With HSE06 hybrid DFT, we obtain for monoclinic BiSbNb2O8 in Cm a calculated E_gap of 3.3 eV.
With HSE06 hybrid DFT, we obtain for Fe3Pb in P63/mmc a calculated E_gap of 0.0 eV.
With r2SCAN meta-GGA, we obtain for tetragonal Mg3BeN2O in P4/mmm a calculated E_gap of 1.8 eV.
With rVV10+SOC, we obtain for tetragonal Ba2HfS2Se2 in I4/mmm (+1.2% biaxial strain in the (001) plane) a calculated E_gap of 0.6 eV.
Calculations on BeCu2BrCl3 in Cm with DSH yield a calculated E_gap of 6.0 eV.
Calculations on orthorhombic Zn3STe2 in Imm2 with HISS yield a calculated E_gap of 2.4 eV.
Calculations on trigonal Ge6SiC in P3m1 (+1.5% biaxial strain in the (0001) plane) with HSE06 hybrid DFT yield a calculated E_gap of 0.0 eV.
Calculations on Co2HfSi2 in I4/mmm (+1.2% shear strain between [100] and [001]) with HSE06 hybrid DFT yield a calculated E_gap of 0.0 eV.
Calculations on CaPbSeO6 in P312 with evGW0@PBEsol yield a calculated E_gap of 3.3 eV.
Calculations on Ag2CdGeS4 in I-42m with B1WC yield a calculated E_gap of 1.5 eV. In experiments on Ag2CdGeS4 (Pna21), the band gap is 2.32 eV (UV/vis/NIR diffuse reflectance).
With evGW0@r2SCAN, we obtain for rhombohedral CaTiO3 in R3c a calculated E_gap of 5.0 eV. Measurements on CaTiO3 (perovskite, Pnma) find a band gap of 3.56 eV.
Calculations on rhombohedral Cu2SnBr6 in R-3 (at 8 GPa) with DD-RSH-CAM yield a calculated E_gap of 2.5 eV.
Calculations on cubic ScCoPdIn in F-43m with HSE06 hybrid DFT yield a calculated E_gap of 0.0 eV.
Calculations on rhombohedral Sr2IrNi in R3m with HSEsol yield a calculated E_gap of 0.0 eV.
Calculations on monoclinic Lu4N2S2Se in C2/m with DSH+SOC yield a calculated E_gap of 2.9 eV.
With mTASK, we obtain for wurtzite MgTe in P6_3mc a calculated E_gap of 5.3 eV. In the lab, it shows a band gap of 3.49 eV (β, wurtzite, direct).
With MS-PBEl, we obtain for CaZnBr2 in R-3m (remark: doubtful: it relaxed to a cell whose proportions differ from the given one's by over 8%) a calculated E_gap of 3.0 eV.
Calculations on CsScTe2 in R3m with HSE06 hybrid DFT yield a calculated E_gap of 1.7 eV.
With HSE06 hybrid DFT, we obtain for monoclinic Hg3Zn3S4Te2 in Cm a calculated E_gap of 0.9 eV.
Calculations on InSb-I with HISS yield a calculated E_gap of 0.6 eV. In the lab, it shows a band gap of 0.24 eV (zinc blende).
Calculations on trigonal BaCdO2 in P3_121 (on the lattice of BaZnO2) with HISS yield a calculated E_gap of 3.9 eV.
Calculations on La3P2Te in Immm with AM05 yield a calculated E_gap of 0.0 eV.
With DD-r2SCANH, we obtain for 4H-SnS2 (+3.38% shear strain between [1-100] and [0001]) a calculated E_gap of 2.3 eV. Experimentally, unstrained SnS2 (4-layer polytype, P63mc) has a band gap of 2.22 eV (optical absorption).
With WC, we obtain for MgGa2Se4 in P-42m a calculated E_gap of 1.2 eV. In the lab, MgGa2Se4 (defect chalcopyrite-like, tetragonal, I-4) shows a band gap of 2.96 eV (powder, 300 K, UV-Vis-NIR diffuse reflectance).
Calculations on orthorhombic Cu6SnWSe4S4 in Imm2 (+1.6% biaxial strain in the (010) plane) with r2SCAN meta-GGA yield a calculated E_gap of 0.5 eV.
With GGA-PBEsol, we obtain for rhombohedral ordered Mg0.4Cd0.2Hg0.4Te in R3m a calculated E_gap of 0.2 eV.
With r2SCAN+SOC, we obtain for tetragonal Ir2PdGe3 in P4/mmm a calculated E_gap of 0.0 eV.
Calculations on trigonal Pb5SnS5Te in P3m1 with HSE06 hybrid DFT (remark: doubtful) yield a calculated E_gap of 0.6 eV.
With HSE06 hybrid DFT, we obtain for monoclinic ordered Cs0.4Li0.6I in C2/m (at 4 GPa) a calculated E_gap of 4.8 eV.
With DFT-LDA, we obtain for trigonal HfPtSSe3 in P3m1 (at 6 GPa) a calculated E_gap of 0.0 eV.
Calculations on trigonal MgHg5S3Se3 in P3m1 with MS2 yield a calculated E_gap of 0.0 eV.
With GGA-PBEsol, we obtain for monoclinic YPb2NbO6 in C2/m a calculated E_gap of 2.0 eV.